Simulation summary

| Formula | Space group | Case | measured | Functional | Result |
|---|---|---|---|---|---|
| ZnTe | P6422 | - | - | DFT-PBEsol | lattice constant a 4.254 Å; lattice constant c 9.555 Å |
| ordered Ge0.4Si0.6 | C2/m | B_Si defect (site 2 of 3), 8.33% B doping | - | DFT-PBE | lattice constant a 12.91 Å; lattice constant b 3.845 Å; lattice constant c 9.558 Å; mean distance from the doped site to its 4 nearest neighbours 2.094 Å; change in volume per atom -4.594 % |
| TiZrNTe2 | - | sheet | - | DFT-PBEsol | lattice constant a 3.361 Å; height between the outermost atoms 6.365 Å |
| CdHg2Zn3Te6 | P3m1 | Ga_Zn defect (site 3 of 3), sublattice concentration 1/9 | - | DFT (LDA) | lattice constant a 4.418 Å; lattice constant c 21.66 Å; mean distance from the doped site to its 4 nearest neighbours 2.732 Å; change in volume per atom 1.014 % |
| ScIn2GaO6 | P-6m2 | - | - | DFT-PBE | lattice constant a 3.428 Å; lattice constant c 12.42 Å; density 5.787 g/cm³; mean distance to the nearest neighbour 2.059 Å; shortest distance between two atoms 1.972 Å |
| ScAlO3 | R3c | - | ScAlO3 (perovskite, Pnma): density 4.28 g/cm³ | DFT-r2SCAN | lattice constant a 5.076 Å; lattice constant c 13.14 Å; density 4.076 g/cm³; mean distance to the nearest neighbour 1.912 Å; shortest distance between two atoms 1.872 Å |
| In3P2As | P-3m1 | Cd_In defect (next to 3 As and 3 P), 8.33% Cd doping | - | DFT-r2SCAN | lattice constant a 3.920 Å; lattice constant c 9.672 Å; mean distance from the doped site to its 6 nearest neighbours 2.797 Å; change in volume per atom -0.209 % |
| ordered Ti3In0.5Ga0.5 | P-6m2 | - | - | DFT-PBEsol | lattice constant a 5.734 Å; lattice constant c 4.670 Å; density 5.891 g/cm³; mean distance to the nearest neighbour 2.837 Å; mean distance from Ga to its 12 nearest neighbours 2.856 Å |
| V2CP MAX phase | - | - | a = 3.078, c = 10.924 Å (powder X-ray diffraction), density 5.38 g/cm³ | DFT-PBEsol | lattice constant a 3.034 Å; lattice constant c 10.81 Å; density 5.583 g/cm³; mean distance to the nearest neighbour 2.136 Å; shortest distance between two atoms 2.048 Å |
| SnSi3CGe3 | Pm | As_Ge defect (next to 2 Si and 2 Sn), 8.33% As doping | - | DFT-PBEsol | lattice constant a 6.571 Å; lattice constant b 3.794 Å; lattice constant c 6.685 Å; mean distance from the doped site to its 4 nearest neighbours 2.486 Å; change in volume per atom 0.348 % |
| γ-Ni2SiO4 | - | Al_Si defect, sublattice concentration 1/4 | - | DFT-PBEsol | lattice constant a 8.035 Å; mean distance from the doped site to its 4 nearest neighbours 1.800 Å; change in volume per atom 0.523 % |
| Li2ZrN2 | P-3m1 | - | a = 3.285, c = 5.461 Å (powder diffraction) | DFT-PBE | lattice constant a 3.287 Å; lattice constant c 5.468 Å |